| formula | space group | system | experiment | theory | remark | result |
|---|---|---|---|---|---|---|
| C29H23OP | Cc | at 1 GPa | C29H23OP (Cc): a = 15.88, b = 9.954, c = 15.133 Å (single crystal, 273 K, single-crystal X-ray diffraction, on the paper's own axes) | rVV10 | - | unit cell dimension a 15.40 Å; b-axis length 9.354 Å; c-axis length 14.81 Å; calculated density 1.368 g/cm³; mean nearest-neighbor separation 1.149 Å; smallest first-neighbour distance of phosphorus 1.512 Å |
| WAs | Cmcm | -1.5% (001) biaxial strain | - | DFT-r2SCAN | - | unit cell dimension a 3.216 Å; b-axis length 8.878 Å; c-axis length 13.15 Å; calculated density 13.74 g/cm³; mean nearest-neighbor separation 2.549 Å; smallest first-neighbour distance of arsenic 2.498 Å |
| body-centered cubic Ge | Im-3m | - | Ge (Fd-3m): density 5.36 g/cm³ (298 K) | DFT-r2SCAN | - | unit cell dimension a 3.346 Å; calculated density 6.438 g/cm³; mean nearest-neighbor separation 2.898 Å |
| Zr₂NbVO₈F₂ | Cm | - | - | DFT-HSE06 | - | unit cell dimension a 9.166 Å; b-axis length 6.825 Å; c-axis length 6.678 Å; calculated density 4.146 g/cm³; mean nearest-neighbor separation 1.842 Å; β angle of the conventional unit cell 109.3 deg |
| PbCdSeTe | P3m1 | - | - | DFT-r2SCAN | - | unit cell dimension a 4.395 Å; c-axis length 8.744 Å; calculated density 5.974 g/cm³; mean nearest-neighbor separation 2.825 Å |
| TiNbN2 | P4/mmm | +1.6% biaxial strain in the (001) plane | - | DFT-r2SCAN | - | unit cell dimension a 3.120 Å; c-axis length 4.292 Å; calculated density 6.708 g/cm³; mean nearest-neighbor separation 2.146 Å; smallest first-neighbour distance of titanium 2.146 Å; longest Ti–X distance (X = first-shell neighbor) 2.206 Å |
| ordered GaP₀.₂As₀.₈ | Imm2 | - | - | DFT-r2SCAN | - | unit cell dimension a 3.979 Å; b-axis length 19.88 Å; c-axis length 5.617 Å; calculated density 5.077 g/cm³; mean nearest-neighbor separation 2.417 Å; smallest first-neighbour distance of phosphorus 2.367 Å |
| LaCrCl₂F₄ | I4/mmm | +2% (001) biaxial strain | - | DFT-PBEsol | - | unit cell dimension a 6.046 Å; c-axis length 10.16 Å; calculated density 3.022 g/cm³; mean nearest-neighbor separation 2.080 Å; smallest first-neighbour distance of chlorine 2.313 Å; longest Cl–X distance (X = first-shell neighbor) 2.313 Å |
| NbNiGe | Pnma | +1% biaxial strain in the (001) plane | - | DFT-r2SCAN | - | unit cell dimension a 6.357 Å; b-axis length 3.792 Å; c-axis length 7.105 Å; calculated density 8.695 g/cm³; mean nearest-neighbor separation 2.451 Å; smallest first-neighbour distance of niobium 2.684 Å |
| CuSbAs2 | I-42d | -3% biaxial strain in the (001) plane | - | DFT-r2SCAN | - | unit cell dimension a 5.597 Å; c-axis length 12.01 Å; calculated density 5.918 g/cm³; mean nearest-neighbor separation 2.419 Å; smallest first-neighbour distance of antimony 2.641 Å; longest Sb–X distance (X = first-shell neighbor) 2.641 Å |
| ScSiSe₃ | R-3 | +1.5% (0001) biaxial strain | - | HSE06+D3 | - | unit cell dimension a 6.570 Å; c-axis length 20.39 Å; calculated density 4.051 g/cm³; mean nearest-neighbor separation 2.372 Å; smallest first-neighbour distance of selenium 2.289 Å; longest Se–X distance (X = first-shell neighbor) 2.289 Å |
| Ta₂Ni₃PdAu₂ | C222 | - | - | DFT-r2SCAN | - | unit cell dimension a 5.533 Å; b-axis length 7.449 Å; c-axis length 5.558 Å; calculated density 15.05 g/cm³; mean nearest-neighbor separation 2.689 Å |
| LiCaFe₂F₇ | Imma | - | - | PBE+U | - | unit cell dimension a 7.346 Å; b-axis length 7.470 Å; c-axis length 10.42 Å |
| Ba₂LaTaO₆ | R-3 | - | - | DFT-HSE06 | - | unit cell dimension a 6.138 Å; c-axis length 14.79 Å; calculated density 7.128 g/cm³; mean nearest-neighbor separation 2.179 Å; smallest first-neighbour distance of oxygen 2.000 Å; longest O–X distance (X = first-shell neighbor) 2.000 Å |
| C₃H₆N₆O₅ | P2₁/c | - | a = 10.165, b = 7.812, c = 9.959 Å (173 K, X-ray diffraction, on the paper's own axes) | r2SCAN+D3(BJ) | - | unit cell dimension a 10.03 Å; c-axis length 9.977 Å; calculated density 1.812 g/cm³; mean nearest-neighbor separation 1.179 Å; β angle of the conventional unit cell 103.4 deg; smallest first-neighbour distance of nitrogen 1.009 Å |
| C₄H₄As₈ | P2₁/c | - | - | DFT-r2SCAN | - | unit cell dimension a 9.791 Å; b-axis length 6.395 Å; c-axis length 12.73 Å; calculated density 3.539 g/cm³; mean nearest-neighbor separation 1.626 Å; β angle of the conventional unit cell 129.9 deg |
| La₄Pt₂Pd₂As₃P | C2 | +1% (001) biaxial strain | - | DFT-r2SCAN | - | unit cell dimension a 8.784 Å; b-axis length 15.21 Å; c-axis length 9.174 Å; calculated density 8.729 g/cm³; mean nearest-neighbor separation 2.722 Å; smallest first-neighbour distance of arsenic 2.552 Å |
| Ti2NbSn | Cmcm | - | - | DFT-r2SCAN | - | unit cell dimension a 6.240 Å; b-axis length 9.735 Å; c-axis length 4.744 Å; calculated density 7.084 g/cm³; mean nearest-neighbor separation 2.779 Å |
| Rb₂LiRhF₆ | Fm-3m | - | - | DFT-HSE06 | - | unit cell dimension a 8.280 Å; calculated density 4.620 g/cm³; mean nearest-neighbor separation 2.194 Å |
| MnPtNiIn | F-43m | under an applied pressure of 4 GPa | - | DFT-PBEsol | - | unit cell dimension a 6.129 Å; calculated density 12.22 g/cm³; mean nearest-neighbor separation 2.654 Å; mean distance between the indium site and the 8 closest atoms 2.654 Å |
| La₂SnBr₂ | R-3m | +1% (0001) biaxial strain | - | HSE06+D3 | - | unit cell dimension a 4.593 Å; c-axis length 30.10 Å; calculated density 5.040 g/cm³; mean nearest-neighbor separation 3.138 Å; smallest first-neighbour distance of lanthanum 3.120 Å; longest La–X distance (X = first-shell neighbor) 3.209 Å |
| KNiAu₃C₆N₆ | P312 | - | a = 6.753, c = 7.752 Å (100 K, X-ray diffraction) | DFT-r2SCAN | doubtful | unit cell dimension a 6.782 Å; c-axis length 7.700 Å |
| Cs₂ZrI₃Cl₃ | Fmm2 | - | - | DFT-HSE06 | - | unit cell dimension a 11.21 Å; b-axis length 11.52 Å; c-axis length 11.67 Å; calculated density 3.720 g/cm³; mean nearest-neighbor separation 2.943 Å |
| Mo₂As₃ | C2/m | +2% [001] uniaxial strain | Mo2As3 (C2/m): b = 3.235, c = 9.643 Å (quoted from ICSD 43184, on the paper's own axes) | DFT-r2SCAN | - | unit cell dimension a 13.62 Å; b-axis length 3.231 Å; c-axis length 9.858 Å; calculated density 7.856 g/cm³; mean nearest-neighbor separation 2.514 Å; smallest first-neighbour distance of arsenic 2.482 Å |